First-principles data

compound; space group; case; theory; remark; ionisation energy [eV]; expt.
Hf2ZrSe6; P-31m; two-dimensional (2D) nanosheet, 2 monolayers; PBE+D3(BJ); -; 5.46; -
Li2SnN2; P-3m1; (10-11) face, t_film = 7.5 Å; PBEsol; -; 2.99; -
Ca2PbO4; Pbam; (010) surface, 14.9 Å film; PBE+D3; -; 4.91; -
rhombohedral WS2; -; two-dimensional (2D) nanosheet, 3 monolayers; PBE+D3(BJ); doubtful; 5.00; WS2 (R3m): ionisation energy 5.74 eV (film, 1 layer)